Simulation summary

orthorhombic cadmium thioaluminate (space group Cmcm) was studied in r²SCAN, at 300 K with vibrations, where its phonon-corrected volume V at room temperature from the r2SCAN meta-GGA equals 23.74 Å3/atom. In experiments on CdAl2S4 (I-4), the volume is 22.82 Å³/atom (diffraction).

monoclinic Na3MgBiSe (space group Cc) was studied in r²SCAN+rVV10, where its bulk modulus B equals 28 GPa.

Within LDA, orthorhombic Sc3NiC4 (space group Immm) is found to have a shear elastic modulus of 138 GPa and a modulus of elasticity of 338 GPa.

hexagonal ZnAl5 (space group P63/mmc) (wavelength: 633, thickness: 10) was studied in PBEsol, where its lowest plasma energy Ep over electric-field directions equals 8.69 eV, its plasma frequency anisotropy ωp,mid/ωp,max along the principal axes equals 1, its optical reflectance for 633 nm light equals 93 %, its localized surface plasmon resonance quality factor −ε1/ε2 at 633 nm equals 3.51, its perceptual lightness L* equals 97 and its CIELAB a* equals 0.00.

Within HSEsol, Rb2I3O8(IO3) (space group P63) is found to have a heat of formation of -0.6 eV per atom.

Ba3BiN (space group P63/mmc) was studied in r²SCAN+rVV10, where its mass density equals 6.30 g/cm³, its formation energy ΔEcp relative to the most competing phases equals -150 meV/atom and its E_coh equals 3.89 eV per atom.

tetragonal Mg2HgZnS4 (space group I-42m) (temperature: 300) was studied in Boltzmann equation in PET-MAD, on a structure that the potential relaxed and DFT didn't, where its directionally averaged lattice contribution to the thermal conductivity at room temperature (MLFF + BTE) equals 4.12 W m-1 K-1, its phonon thermal conductivity in the direction of highest conductivity at room temperature from Boltzmann transport calculations with an ML potential equals 4.65 W m-1 K-1, its κL along the lowest-κ direction at room temperature (MLIP, BTE) equals 3.05 W m-1 K-1, its MLIP-based Boltzmann-transport lattice thermal conductivity anisotropy (highest/lowest direction) at room temperature equals 1.53, its orientation-averaged phonon thermal conductivity at room temperature excluding phonon-isotope scattering (BTE with MLIP force constants) equals 4.21 W m-1 K-1 and its mean frequency-normalised phonon linewidth at room temperature from MLIP-based Boltzmann transport equals 1.84 %.

Cs3VTe4 (space group P213) was studied in r²SCAN+rVV10, where its net spin moment equals 0.0 Bohr magnetons per atom.

Zr2Ir (space group I4/mcm) was studied in r²SCAN, for the best-conducting or the mean polarisation (remark: above a zero of ε1 at 0.44 eV that is too damped to count), where its lowest plasmon energy ħω_p (highest-conductivity or averaged polarization) equals 15.55 eV.

Within HSE06, orthorhombic Bi2(CO3)F4 (space group Ama2) is found to have a calculated direct band gap of 5.62 eV.

Within derived from AMSET without the carriers' screening of phonons (r²SCAN's bands fitted to HSE06's, with spin-orbit coupling), and from the phonons' Boltzmann equation (r²SCAN+rVV10), cubic CdSeS (space group P213) (temperature: 300) is found to have a p-type zT_max at 600 K with κ_lat extrapolated from 300 K of 0.67.

Within r²SCAN+U, trigonal KBa7Fe2Ti3Nb3O24 (space group P3m1) (remark: the magnetic order is undecided) is found to have a largest local moment of 3.94 μB, a magnetisation μ0M of 0.00 T and an energy of the lowest non-ferromagnetic order relative to the ferromagnetic state of -3 meV per magnetic atom.